CaPb3Te4 (space group Pm-3m)
functional: r2SCAN+rVV10
mean atomic volume: 33.9 Å³/atom

AlCo4Si6P (space group P-43m)
functional: r2SCAN
mean atomic volume: 12.7 Å³/atom

Zr3Lu4O12 (space group P-1)
functional: r2SCAN+rVV10
mean atomic volume: 12.7 Å³/atom

Hf (space group Im-3m), no spin
functional: r2SCAN
mean atomic volume: 22.1 Å³/atom
observed: Hf (P63/mmc): volume 22.38 Å³/atom (diffraction)

W3TaO9F3 (space group R32)
functional: r2SCAN
mean atomic volume: 14.4 Å³/atom

SnCu2SrGeTe4 (space group Cm)
functional: r2SCAN+rVV10
mean atomic volume: 28.6 Å³/atom

Ni2LaP2 (space group I4/mmm)
functional: r2SCAN
mean atomic volume: 15.4 Å³/atom
observed: volume 15.47 Å³/atom (diffraction)

SnAgNaS3 (space group Cc)
functional: r2SCAN
mean atomic volume: 26.2 Å³/atom